compound & space group & functional & mean atomic volume [Å³ per atom] & measured \\
\hline
AgTaS3 & Cmcm & r2SCAN & 18.6 & volume 18.39 Å³/atom (diffraction) \\
InSnTeI & Pmn21, no. 31 & r²SCAN+rVV10 & 33.9 & - \\
LiRa5Au & P-6m2, no. 187 & r2SCAN & 56.5 & - \\
Rb2SiTe3 & P-1, no. 2 & r²SCAN+rVV10 & 40.0 & - \\
Ce2OsIr2Pd & C2/m & PBE & 18.6 & - \\
CsLa2Te3 & R3m, no. 160 & BEEF-vdW & 41.3 & - \\
AuCdSb & F-43m, no. 216 & r2SCAN & 24.0 & - \\
LiScB2C2 & Cmc21 & r2SCAN & 8.4 & - \\
K2InNbS4 & I-42m, no. 121 & r²SCAN+rVV10 & 27.4 & - \\
Ba2PoO4 & I4/mmm, no. 139 & HSE06 & 18.6 & - \\
6R-PbI2 & R-3m, no. 166 & r²SCAN+rVV10 & 42.6 & volume 41.84 Å³/atom (diffraction) \\
Hg2AsI & Pmma, no. 51 & r²SCAN+D4 & 33.1 & - \\